DFT results

Compound  Space group  Case  measured  Theory  Remark  Result
ordered Cd0.5Zn0.5Te  #156  on the lattice of HgZnTe2  -  PBEsol  -  average nearest-neighbor distance ⟨d_NN⟩ 2.684 Å; ⟨d_NN⟩ (Cd site, 4-fold coordination) 2.785 Å
HgBe2P2  #164  -  -  WC  -  calculated band-gap energy 0.00 eV
zinc-blende MgTe  -  -  -  r²SCAN  -  effective mass of electrons 0.19 m_e
6H-SiC  -  started as P63mc  band gap 3.03 eV (6H, 300 K)  LDA  -  calculated band-gap energy 1.99 eV
AuGa2  Fm-3m  +1.5% uniaxial strain along [001]  -  PBE  -  electronic DOS in a window of about ±0.2 eV centered on the Fermi energy 0.329 states/eV per atom; mean Fermi velocity ⟨v_F⟩ 11.07 10⁵ m/s; energy relative to the unstrained structure 0.385 meV/atom; σ_uniaxial (tensile > 0) 0.468 GPa
rutile-type SiO2  -  -1% uniaxial strain along [100]  unstrained SiO2 (P42/mnm): optical gap 8.75 eV (single crystal, 290 K, optical absorption threshold)  PBE  -  calculated band-gap energy 5.57 eV
CdAs2  #98  at 1 GPa  -  PBE  -  volume 25.9 Å^3/atom
CaCN2  R-3m  -  highest zone-centre phonon 2031 cm⁻¹ (powder, IR absorption)  PBEsol  without LO-TO splitting  highest Γ-point phonon frequency 2074 cm^-1
AlH3  R-3c  +1% biaxial strain in the (10-10) plane  -  r²SCAN  -  energy relative to the unstrained structure 0.559 meV/atom; average in-plane normal stress (+ tensile, − compressive) 1.232 GPa
CsCl-type TaMo  -  -  -  r²SCAN  -  volume 16.7 Å^3/atom
ordered Mg0.75Zn0.25O  #221  -2% biaxial strain in the (001) plane  -  rigid-ion Morse (force field)  -  energy relative to the unstrained structure 8.499 meV/atom; average in-plane normal stress (+ tensile, − compressive) -7.623 GPa
K2Te  Fm-3m  +2% uniaxial strain along [001]  -  HSE06@PBE  -  calculated band-gap energy 2.81 eV
K4CdAs2  R-3m  -  -  PET-MAD-S 1.6 (machine-learned potential)  -  formation energy -0.57 eV per atom
ZnIn2Se4  I-4  -  band gap 1.82 eV (defect chalcopyrite, 298 K)  PBE0@PBE  -  calculated band-gap energy 2.47 eV
argutite (GeO2)  -  -3.6% biaxial strain in the (001) plane, other dimensions held  -  CHGNet 0.3.0 (machine-learned potential)  -  minimum optical phonon frequency ω_min at the Γ point (imaginary modes negative) 73.51 cm^-1
gamma TiAl  -  +3% biaxial strain in the (001) plane, other dimensions held  -  PET-MAD-S 1.6 (machine-learned potential)  -  minimum optical phonon frequency ω_min at the Γ point (imaginary modes negative) 268.7 cm^-1
face-centered cubic Pt  -  -  shear modulus 63.7 GPa (fcc), Young's modulus 172 GPa (293 K), C11 348.7 GPa (single crystal, 300 K, inelastic X-ray scattering), C12 251 GPa (cubic, single crystal, 298 K), C44 76.5 GPa (single crystal, 300 K)  PBEsol  -  electronic DOS in a window of about ±0.4 eV centered on the Fermi energy 1.494 states/eV per atom; VRH shear modulus G 66.23 GPa; aggregate Young's modulus Y (VRH) 184.7 GPa; elastic stiffness coefficient c11 360.9 GPa; elastic stiffness coefficient c12 255.3 GPa; elastic stiffness coefficient c44 77.06 GPa
Re  #229  -  Re (P63/mmc): volume 14.71 Å³/atom (diffraction)  PBEsol  -  volume 14.7 Å^3/atom
NaYSe2  #166  -0.8% biaxial strain in the (0001) plane  -  HSE06@PBE  -  calculated band-gap energy 2.70 eV
YB2  #139  -  -  PBEsol  -  product of resistivity and electron mean free path in the ab plane 12.17 10⁻¹⁶ Ω m²; ρ × λ parallel to the c axis 6.385 10⁻¹⁶ Ω m²
wurtzite BP  P63mc  +2% biaxial strain in the (0001) plane, other dimensions held  BP (F-43m): smallest direct gap 4.25 eV (film, photo- and electroreflectance)  PBEsol  -  calculated smallest valence-to-conduction band gap at the same k-point 2.573 eV
ordered Zr0.75Ti0.25C  #221  -  -  PET-OMAD-S (machine-learned potential)  -  aggregate shear-wave velocity V_S 4.786 km/s; elastic Debye temperature θ_D 687.4 K
Mg2HgSeTe2  #119  -  -  PBEsol  -  volume 31.2 Å^3/atom
antifluorite Rb2Se  -  -  -  PBEsol  -  K_0 15 GPa